First-principles data

Ag₂CuAsS₄ (I4̄) by MACE-MPA-0 (machine-learned potential) -> bulk modulus 52 GPa
CaIn₂As₂ (R3̄m) by WC -> volume 26.7 Å³/atom
cubic Na₃SbSe₄ by HSE06 -> density 3.979 g/cm³, mean distance to the nearest neighbour 2.704 Å, lattice constant a 7.506 Å, mean distance from the Sb site to its 4 nearest neighbours 2.479 Å; vs experiment: a = 7.501 Å (diffraction)
Mo₂GeSi₃ (P4/nmm) by WC -> density of states within about 0.4 eV of the Fermi level 0.146 states/eV per atom
Hf3TiSn2 (Fmm2) by PBEsol -> bulk modulus 119 GPa
V₂Ru₃Zn (P4/mmm) by PBEsol (remark: without LO-TO splitting) -> highest zone-center phonon frequency 285 cm-1
Cd3TiRh4 (P4/mmm) by HSE06 -> formation energy -0.49 eV/atom
In₃AlPAs₃ (Cm) by r2SCAN -> volume 26.3 Å³/atom
Co₂HfSi₂ (I4/mmm), -1% (110) biaxial strain by PBEsol (remark: without LO-TO splitting) -> highest zone-center phonon frequency 548 cm-1
CsClF6 (R-3m), -1% uniaxial strain along [11-20] by SCAN+rVV10 -> energy relative to the unstrained cell 0.162 meV/atom, uniaxial stress, positive in tension -0.156 GPa
Ag2S (P212121) by r2SCAN -> lattice constant a 4.329 Å, lattice constant b 6.920 Å, lattice constant c 7.328 Å, density 7.498 g/cm³, mean distance to the nearest neighbour 2.575 Å; vs experiment: Ag2S (argentite/acanthite): density = 7.3 g/cm³
Mg₂WO₅ (Cmcm) by r²SCAN0 -> calculated band gap 4.92 eV